Simulation summary

Calculations on Hf1 Mo1 Pd1 Ti1 (P4mm) with PET-OMat-S (machine-learned potential) (remark: without LO-TO splitting) yield a highest Γ-point phonon frequency of 262 cm^-1. With PBEsol, we obtain for Al1 As1 Ga2 P2 (Cm) (+1.6% uniaxial strain along [100]) (remark: without LO-TO splitting) a highest Γ-point phonon frequency of 426 cm^-1. With HSE06, we obtain for B1 Cu2 Pt4 Sc2 (I4/mmm) (remark: without LO-TO splitting) a highest Γ-point phonon frequency of 637 cm^-1. Calculations on Ag1 Cd1 H6 Ir1 (F-43m) with BLYP+D3(BJ)+SOC (remark: without LO-TO splitting) yield a highest Γ-point phonon frequency of 2070 cm^-1. Calculations on Al1 C2 Ta1 (P4/mmm) (on the lattice of HfAlC2) with r2SCAN (remark: without LO-TO splitting) yield a highest Γ-point phonon frequency of 562 cm^-1. With PET-MAD-S 1.6 (machine-learned potential), we obtain for Nb1 Se4 Y1 (C2/c) (+2% biaxial strain in the (010) plane, other dimensions held) (remark: without LO-TO splitting) a highest Γ-point phonon frequency of 281 cm^-1. With HSE06, we obtain for Al1 Pd3 (P6_3/mmc) (remark: without LO-TO splitting) a highest Γ-point phonon frequency of 240 cm^-1. With HSEsol, we obtain for O6 Ru1 Sc1 Sr2 (Fm-3m) (remark: not the ground state; without LO-TO splitting) a highest Γ-point phonon frequency of 873 cm^-1. With PBEsol, we obtain for Cs1 O1 (Cmce) (+1.5% uniaxial strain along [010]) (remark: without LO-TO splitting) a highest Γ-point phonon frequency of 836 cm^-1. As measured, unstrained Cs1 O1 (Immm) has a highest zone-centre phonon of 742 cm⁻¹ (by Raman scattering). With PET-OMat-S (machine-learned potential), we obtain for Nb1 O4 Sc1 (C2/c) (remark: without LO-TO splitting) a highest Γ-point phonon frequency of 778 cm^-1. With PBEsol, we obtain for CaY2SnO6 (R3) (+1.5% biaxial strain in the (10-10) plane) (remark: without LO-TO splitting) a highest Γ-point phonon frequency of 574 cm^-1. With PBEsol, we obtain for orthorhombic Cu3Ge (-1.5% uniaxial strain along [001], other dimensions held) (remark: without LO-TO splitting) a highest Γ-point phonon frequency of 250 cm^-1.